First-principles data

## InAsO4 (space group I4_1/amd)
HSE results
theoretical band gap: 3.84 eV

## LiRuO3 (space group R-3c)
HSE results
theoretical band gap: 0.00 eV

## Ca4Tl4S4BrCl3 (space group R3m)
HSE results
theoretical band gap: 3.23 eV

## PaCl4(110) surface (space group I4_1/amd), 11.7 Å film
HSE results
theoretical band gap: 1.66 eV

## FeRh4Si2 (space group R-3m), (0001) surface, 19.9 Å film
PBEsol+DMFT results
theoretical band gap: 0.00 eV

## SrRhCoSi2 (space group I-4m2), (100) surface, 8.0 Å film
LDA (VWN) results
theoretical band gap: 0.00 eV

## Ti2TaNbC3 (space group R3m), (11-20) surface, 4.6 Å film
HSE results
theoretical band gap: 0.00 eV

## SrCaAuP (space group Cm)
GW (G₀W₀@HSE06) results
theoretical band gap: 1.12 eV

## MgTe(010) surface (space group Pmmn), 14.0 Å film
HISS+SOC results
theoretical band gap: 3.39 eV
lab value: bulk MgTe (F-43m): band gap 3.67 eV (2 K)

## Y3Ag3Si2Ge (space group P-62m)
LAK results
theoretical band gap: 0.00 eV

## Ti2Al(100) surface (space group Pnma), 10.2 Å film
HSEsol results
theoretical band gap: 0.00 eV

## TaFeB (space group P-62m)
HSE results
theoretical band gap: 0.00 eV

## LiScF4(001) surface (space group I4_1/a), 10.0 Å film
r²SCAN results
theoretical band gap: 6.71 eV

## PdZn5(10-10) surface (space group P-62m), 16.3 Å film
MS-PBEl results
theoretical band gap: 0.00 eV

## Sc2Cu2Zn3 (space group C2/m), (100) surface, 8.3 Å film
HSE12s results
theoretical band gap: 0.00 eV

## IrRhGa8Al2 (space group I422)
SCAN results
theoretical band gap: 0.00 eV